PBEsol run on Au2NaCs3AsP (Pm) (remark: doubtful: it relaxed to a cell whose proportions differ from the given one's by over 8%; without LO-TO splitting) finished: top optical phonon = 301 cm-1
PBEsol run on AlRu (P4/mmm) finished: density of states within about 0.4 eV of the Fermi level = 0.754 states/eV per atom, shear modulus (Hill average) = 115.8 GPa, Young's modulus (Hill average) = 295.8 GPa, highest zone-centre vibration of the computed cell = 363.0 cm⁻¹, Poisson's ratio (Hill average) = 0.277, longitudinal speed of sound in a polycrystal = 6.821 km/s; vs lab value: AlRu (Pm-3m): shear modulus = 106 GPa (polycrystal, experimental column of Table 8), Young's modulus = 271 GPa (polycrystal, experimental column of Table 8), Poisson's ratio = 0.28 (polycrystal, experimental column of Table 8)